compound & symmetry & case & theory & remark & result & observed \\
\hline
sinoite (disilicon dinitride oxide) & - & (100) biaxial strain, ε = +2% & r²SCAN & - & mean atomic volume 12.2 Å^3/atom & unstrained Si2N2O (Cmc21): volume 11.70 Å³/atom (diffraction) \\
LiAgF4 & P2_1/c & ε_[100] = +3%, uniaxial & GGA-PBEsol & - & mean atomic volume 13.5 Å^3/atom & - \\
β-SrSi2 & I41/amd & +1.5% biaxial strain in the (001) plane & LDA (VWN) & - & electronic DOS in a window of about ±0.2 eV centered on the Fermi energy 0.293 states/eV per atom & - \\
Cr3Mn3Bi2 & P-6m2 & - & MACE-MPA-0 (machine-learned potential) & - & bulk modulus 60 GPa & - \\
PrHg2 & P6/mmm & +3.6% shear, axes [1-100] and [0001] & GGA-PBE & not the ground state & net magnetization 0.90 μB/atom & - \\
GeSb2SeTe3 & Imm2 & - & GGA-PBE & - & mean atomic volume 31.8 Å^3/atom & - \\
H & Cmmm & +2.25% shear strain between [010] and [100] & HSE06@PBE & - & calculated VBM–CBM gap 9.81 eV & unstrained H2 (P63/mmc): band gap 14.5 eV (vacuum-ultraviolet absorption) \\
SrTi2ZrO6 & P4/mmm & under 12 GPa pressure & LDA & - & electronic DOS in a window of about ±0.2 eV centered on the Fermi energy 0.441 states/eV per atom & - \\
HgCdSe2 & P3m1 & under 4 GPa pressure & rev-vdW-DF2 & - & mean atomic volume 28.1 Å^3/atom & - \\
Hg2SSe & Pmc2_1 & - & GGA-PBEsol & - & mean atomic volume 27.2 Å^3/atom & - \\
Hg2ZnS3 & P3m1 & - & Stillinger-Weber (force field) & - & bulk modulus 82 GPa & - \\
Zn2Si2S3Te3 & C2/m & - & LDA & - & formation enthalpy -0.30 eV/atom & - \\